Crystal  Space group  Case  measured  Method  Volume per atom [Å3/atom]
Nb4S3Se5  Cm  -  -  PBE+D3(BJ)  20
rock-salt NaF  Fm-3m  +1% uniaxial strain along [110]  unstrained NaF (Fm-3m): volume 12.44 Å³/atom (303 K, diffraction)  vdW-DF-cx  13
Mg3PdAu8  P-4m2  -  -  EAM (force field)  18
Ti8C5  R-3m  -  -  GFN1-xTB (tight binding)  12
InBPSb  R3m  at 1.5 GPa  -  MACE-MPA-0 (machine-learned potential)  22
ScInO3  Cm  -  -  DFT-r2SCAN  13
La2NiZnO6  R-3  -  -  DFT (LDA)  11
PtAsCu6  Fm-3m  -  -  DFT-PBE  13